[HSE06 hybrid DFT] NbTaFeO6 in Cm, No. 8, magnetic ordering: UUD: theoretical energy gap = 2.88 eV
[rev-vdW-DF2] TaMo2TiSe8 in P-6m2, No. 187, constrained to the TiMo2TaS8 lattice: theoretical energy gap = 0.00 eV
[DFT-LDA] C6H7ClO3 in P1, No. 1: theoretical energy gap = 4.69 eV
[HSE06 hybrid DFT] AlAgS2 in Ama2, No. 40: theoretical energy gap = 1.25 eV [lab value: AlAgS2 (chalcopyrite, I-42d): band gap 3.13 eV]
[optB88-vdW] AuKF4 in P4/mmm, No. 123: theoretical energy gap = 0.00 eV
[SCAN] GaNiPdMn in I-4m2, No. 119, biaxially strained by -1% in the (001) plane: theoretical energy gap = 0.00 eV
[WC] MgCdHgS3 in C2221: theoretical energy gap = 0.96 eV
[r2SCAN+D3(BJ)] C16H10ZnN4S4 in C2, No. 5, biaxially strained by +1% in the (010) plane: theoretical energy gap = 2.89 eV
[revPBE0] Mg8SSe7 in P3m1, No. 156, biaxially strained by -1.5% in the (0001) plane: theoretical energy gap = 4.53 eV
[HISS] Ag6Ti2HfMg3 in Cmmm, No. 65, under uniaxial strain of +1% in the [100] direction: theoretical energy gap = 0.00 eV
[DFT (PBEsol)] pyrochlore SnPbO3: theoretical energy gap = 0.00 eV [lab value: band gap 2.8 eV (powder, UV-vis diffuse reflectance)]
[r2SCAN+D3(BJ)] Hf3TiSe5Te3 in P3m1, +2.4% uniaxial strain along [1-100]: theoretical energy gap = 0.00 eV
[HSE06 hybrid DFT] La4AgS7 in C2/m, +2.4% biaxial strain in the (010) plane, other dimensions held (remark: doubtful: a missing or small moment may come from starting with too little spin, or none): theoretical energy gap = 0.00 eV
[AM05] Au2B2S2TeSe in C2, No. 5: theoretical energy gap = 0.32 eV
[HSE06 hybrid DFT] MnK3Cl5 in I4/mcm, No. 140, AFM stacking of FM (101) layers: theoretical energy gap = 5.59 eV
[M08-HX] Cu2InLaTe4 in P2/m, No. 10, constrained to the YInCu2Te4 lattice: theoretical energy gap = 2.69 eV
[GLLB-SC] Ga2Na2SeTe3 in Fmm2, No. 42, biaxially strained by +2.4% in the (010) plane: theoretical energy gap = 1.13 eV
[DD-RSH-CAM] C8H16N2O8S2 in P-1, No. 2, pressure: 6 GPa: theoretical energy gap = 6.20 eV
[r2SCAN meta-GGA] AuFe4Ti5 in P4/mmm, No. 123: theoretical energy gap = 0.00 eV
[vdW-DF-cx] C16H8Se3 in P212121: theoretical energy gap = 2.51 eV
[HSE06 hybrid DFT] HfHgN2 in P3m1, No. 156: theoretical energy gap = 1.37 eV
[optB86b-vdW] C2H3P5O2 in P2_12_12_1, No. 19: theoretical energy gap = 1.03 eV
[MS2] SbB3N4 in Amm2, No. 38: theoretical energy gap = 0.00 eV
[WC] Pd5Ge in Cmme, No. 67: theoretical energy gap = 0.00 eV